Within DFT (PBEsol), LiNbO3-type lithium tantalate is found to have a volume of 10.5 Å3/atom. When LiTaO3 (R3c) is measured, the volume is 10.56 Å³/atom (diffraction).